DFT results

GeSSe (space group No. 156) | PBE+D3(BJ) | lowest optical phonon at the zone centre (negative if imaginary): 139.9 cm⁻¹
HfSn3O8 (space group No. 12), +2.4% biaxial strain in (001), no Poisson relaxation | GGA-PBE | electron effective mass: 0.25 electron masses
CdZn3S4 (space group No. 156) | GGA-PBEsol | volume: 20.6 Å³ per atom
Sr2TiPbO6 (space group P4/mmm) | HSE06 | calculated band gap: 1.33 eV
2H-WS2 (space group No. 194), at p = 0.5 GPa | rev-vdW-DF2 | volume: 17.8 Å³ per atom; vs measured: WS2 (P63/mmc) at ambient pressure: volume = 17.68 Å³/atom (diffraction)
RhCo3 (space group No. 187), +2.4% axial strain in the [0001] direction | GGA-PBEsol | volume: 11.5 Å³ per atom
Li2HgBi (space group No. 216), with the lattice vectors of Li2AuBi | GGA-PBEsol | density of states within about 0.2 eV of the Fermi level: 0.530 states/eV per atom | mean Fermi velocity: 5.572 10⁵ m/s
anatase TiO2 (space group I41/amd), +1.5% shear strain between [100] and [001] | GGA-PBEsol | lowest optical phonon at the zone centre (negative if imaginary): 140.3 cm⁻¹ | mean electronic relative permittivity: 6.716 | long-wavelength refractive index (mean over directions): 2.591; vs measured: unstrained TiO2 (anatase, I41/amd): electronic permittivity = 6.25 (single crystal, from square of refractive index), refractive index = 2.55 (powder)
YIn2N3 (space group No. 164) | LDA | electron effective mass: 0.15 electron masses
BaSrZn2O2S2 (space group No. 38), biaxially strained by -0.75% in the (001) plane | r2SCAN+rVV10 | hole mass (harmonic mean over directions): 0.692 m_e
AlGa3N4 (space group No. 8), under +4.5% shear between [001] and [010] | revPBE | calculated smallest direct gap: 2.572 eV; vs measured: AlGa3N4 (alloy, P63mc): band gap = 3.95 eV (film, 106 nm, 300 K, spectroscopic ellipsometry)
Sn2GeMgO4, nanosheet | r2SCAN+rVV10 | hole mass (harmonic mean over directions): 4.567 m_e
MoWS2Se2 (space group No. 187), biaxially strained by -0.75% in the (0001) plane | LDA | calculated smallest direct gap: 1.341 eV; vs measured: MoWS2Se2 (alloy, P63/mmc): optical gap = 1.74 eV (nanostructure, UV-Vis absorbance)
Cu2AlB2 (space group No. 65) | SevenNet-l3i5 (machine-learned potential) | shear modulus (Hill average): 27.95 GPa | Young's modulus (Hill average): 79.55 GPa | Poisson's ratio (Hill average): 0.423 | longitudinal speed of sound in a polycrystal: 6.115 km/s | transverse speed of sound in a polycrystal: 2.233 km/s | elastic Debye temperature: 345.8 K
Nb8CN7 (space group C2/m), +0.5% uniaxial strain along [100] | GGA-PBEsol | density of states within about 0.4 eV of the Fermi level: 0.272 states/eV per atom | energy relative to the unstrained cell: 0.358 meV/atom | uniaxial stress, positive in tension: 2.517 GPa
ZnGeN2 (space group No. 156) | GGA-PBEsol | density: 5.968 g/cm³ | mean distance to the nearest neighbour: 1.881 Å | lattice constant a: 3.175 Å | lattice constant c: 5.291 Å
ScInSiS (space group No. 156) | PBE+D3(BJ) (remark: without LO-TO splitting) | highest zone-center phonon: 322 cm⁻¹
Ga3N2P (space group No. 156), biaxially strained by -1.2% in the (0001) plane | r²SCAN | volume: 13.8 Å³ per atom
Ca3SiTe (space group P-6m2) | GGA-PBEsol | formation energy: -0.78 eV per atom
LiInO2 (space group No. 141), biaxially strained by -2.4% in the (001) plane | RPBE | electron effective mass: 0.25 electron masses
Ga2AlSb3 (space group No. 44), -3% axial strain in the [100] direction | GGA-PBEsol | calculated smallest direct gap: 0.365 eV
CoAl (space group R-3m), no spin | GGA-PBEsol | volume: 11.8 Å³ per atom
MgZn4O5 (space group No. 8), biaxially strained by -0.5% in the (100) plane | PET-OMAD-S (machine-learned potential) | energy relative to the unstrained cell: 0.307 meV/atom | mean in-plane stress, positive in tension: -0.872 GPa
Eu3PBi (space group P-6m2) | GGA-PBE | magnetic moment: 4.20 μB per atom
MoSeTe, nanosheet | optB88-vdW (remark: doubtful) | electron affinity: 4.44 eV
MgZnCl4 (space group No. 12) | PBEsol+D3 | lowest optical phonon at the zone centre (negative if imaginary): 97.70 cm⁻¹
ZnGeCSe (space group No. 24), +4.5% biaxial strain in (100), no Poisson relaxation | GGA-PBEsol | calculated band gap: 0.23 eV
KO3Br (space group No. 160), +1.6% axial strain in the [1-100] direction | GGA-PBE (remark: doubtful) | lattice constant c: 8.737 Å; vs measured: unstrained KO3Br (KO3Br type, R3m): a = 6.015, c = 8.142 Å
H2CdGeO4 (space group No. 6), biaxially strained by -3% in the (001) plane | GW (G0W0@PBE) | calculated band gap: 3.19 eV
cubic perovskite CsPbI3, at p = 3 GPa | GGA-PBE | lattice constant a: 6.102 Å | density: 5.268 g/cm³ | mean distance to the nearest neighbour: 3.304 Å | shortest distance from I to its first shell of neighbours: 3.051 Å | longest distance from I to its first shell of neighbours: 3.051 Å | change in volume: -13.27 %; vs measured: CsPbI3 (cubic perovskite, Pm-3m) at ambient pressure: a = 6.289 Å
ZrTi4N5 (space group No. 166), +2% axial strain in the [0001] direction | PET-OMat-S (machine-learned potential) | energy relative to the unstrained cell: 4.161 meV/atom | uniaxial stress, positive in tension: 6.675 GPa
tetragonal AgI, biaxially strained by +3% in the (001) plane | LDA | calculated band gap: 1.02 eV; vs measured: unstrained AgI (cubic): band gap = 2.8 eV